First-principles data

| formula | symmetry | system | method | remark | result | experiment |
|---|---|---|---|---|---|---|
| beta-B$_2$O$_3$ | Cmc2$_1$ | - | r²SCAN | - | average volume per atom 7.5 A^3/atom | B2O3 (P3121): volume = 9.05 Å³/atom (diffraction) |
| BaTa$_2$O$_{11}$As$_2$ | R32 | - | DD-r2SCANH with spin-orbit coupling | - | smallest vertical gap relative to the band gap E$_g$, both from DD-r2SCANH 0.00 eV | - |
| BaH$_2$ | Pnma | - | r²SCAN | - | total magnetic moment per atom 0.00 μ_B/atom | - |
| AgZn (B$_2$) for Zn richness = 0.8 | - | - | VASP (PBEsol) | - | fractional area of the dominant facet family 81.7 %; average work function 4.58 eV; spread in electron work function (EWF) 127 meV; average surface stress 2.16 N/m | - |
| VAg$_3$Te$_4$ | P$\bar{4}$3m | - | r2SCAN+rVV10 | - | heat of formation -0.15 eV/atom | - |
| Zr-containing OFF-type silica (2 Ge atoms) | - | - | Our DFT code (PBE-D4) | - | H$_2$O binding energy 70.7 kJ mol⁻¹; CH$_3$CN binding energy 97.4 kJ mol⁻¹; ρ 1.71 g/cc; largest free sphere diameter 6.0 Å | - |
| Sn$_2$Ni$_2$Sm | P4/nmm | - | r²SCAN | 4f levels left out | computed band gap 0.00 eV | - |
| sulvanite-type TaCu$_3$S$_4$ | - | - | DD-r2SCANH with spin-orbit coupling | - | computed band gap 3.15 eV | optical gap = 2.7 eV (at an unstated temperature, by optical absorption) |
| AuPS$_4$ | I$\bar{4}$ | - | HSE06 | - | computed minimum vertical gap between the valence and conduction bands 1.60 eV | - |
| AlCuTe$_2$ | Pmc2$_1$ | - | r²SCAN | - | heat of formation -0.41 eV/atom | - |
| GaP with 26% GaAs, doped with 10^17.18 cm⁻³ Be, grown at 900 °C with anion share 0 | - | - | Our DFT code (r2SCAN) | in holes, at the solubility limit | log10 of the maximum achievable doping in cm⁻³ 19.54 | - |
| Li$_3$Te$_2$ (201) | P4/nmm | - | r²SCAN | - | ionization potential (IP) 4.51 eV | - |
| LaPtSi2 | Cmcm | (001) surface | learned potential, on a structure that it relaxed and DFT didn't | - | ΔE$_{ads}$ of H* (MLFF energy, MLFF-optimised geometry) -0.54 eV; energy of adsorption of CH$_3$ from a machine-learning force field (MLFF) at the MLFF-relaxed geometry 0.11 eV | - |
| YBr$_3$ | R$\bar{3}$ | - | HSE06 | - | computed minimum vertical gap between the valence and conduction bands 5.30 eV | - |
| AuZn (B$_2$) for Zn richness = 0.8 | - | - | PBE surface energies in the Wulff construction | - | fractional area of the dominant facet family 70.6 % | - |
| AlFe$_3$C | R$\bar{3}$m | - | r²SCAN | - | largest site-resolved magnetic moment 2.13 μ_B; magnetic polarization J 0.00 T; magnitude of the spin polarization at the Fermi level 0.0 %; min(E$_{non}$-FM) − E$_{FM}$ -82 meV per magnetic atom | - |